Simulation summary

BaSrRu$_{2}$O$_{6}$ [Imm2], biaxially strained by -1.6% in the (001) plane
functional: PBE
computed band gap E$_{g}$: 0.0 eV

TaNb$_{3}$S$_{8}$ [C2/m], at 5 gigapascals
functional: BLYP
computed band gap E$_{g}$: 0.0 eV

Cs2AgInCl6 double perovskite [Fm-3m], at 0.5 GPa
functional: WC
computed band gap E$_{g}$: 0.8 eV

AgIn [P$\bar{6}$m2], +0.75% [11$\bar{2}$0] uniaxial strain
functional: RPBE
computed band gap E$_{g}$: 0.0 eV

Hf$_{2}$Ti$_{6}$CN$_{3}$ [C2/m], -4.5% [100] uniaxial strain
functional: r2SCAN
computed band gap E$_{g}$: 0.0 eV

rock-salt InN [Fm-3m], at 10 GPa
functional: PBEsol
computed band gap E$_{g}$: 0.2 eV
expt.: InN (phase not stated): band gap 0.7 eV (298 K, low doping, approximate)

Ga$_{5}$YN$_{6}$ [Cm]
functional: PBEsol
computed band gap E$_{g}$: 1.6 eV

Ga$_{4}$TeSe$_{2}$S [P3m1], at the lattice parameters of Al$_{4}$TeSe$_{2}$S
functional: PBE0@PBE
computed band gap E$_{g}$: 1.6 eV

CoCu$_{3}$Al$_{4}$ [P3m1]
functional: PBEsol
computed band gap E$_{g}$: 0.0 eV

AuBr, atomically thin sheet
functional: PBEsol
computed band gap E$_{g}$: 1.9 eV

Al$_{4}$P$_{3}$As [Amm2], -3.6% biaxial strain parallel to (001), zero out-of-plane strain
functional: r2SCAN
computed band gap E$_{g}$: 1.3 eV

Ca2ZrTiO6 [P4/mmm]
functional: PBE0
computed band gap E$_{g}$: 4.8 eV

CuAuGa$_{2}$Se$_{4}$ [I$\bar{4}$]
functional: TPSS
computed band gap E$_{g}$: 0.0 eV

Ga$_{3}$AlO$_{6}$ [R3], biaxially strained by +2% in the (0001) plane
functional: PBE
computed band gap E$_{g}$: 2.7 eV
expt.: Al0.5Ga1.5O3 (alloy, monoclinic beta, C2/m): band gap 5.15 eV (film, XPS energy loss onset)

ilmenite CdSnO$_{3}$
functional: PBE0@PBE
computed band gap E$_{g}$: 3.4 eV
expt.: band gap 3.07 eV (ilmenite)

Ga$_{2}$AlP$_{3}$ [P3m1], biaxially strained by +2% in the (0001) plane
functional: HSE06@PBE
computed band gap E$_{g}$: 2.1 eV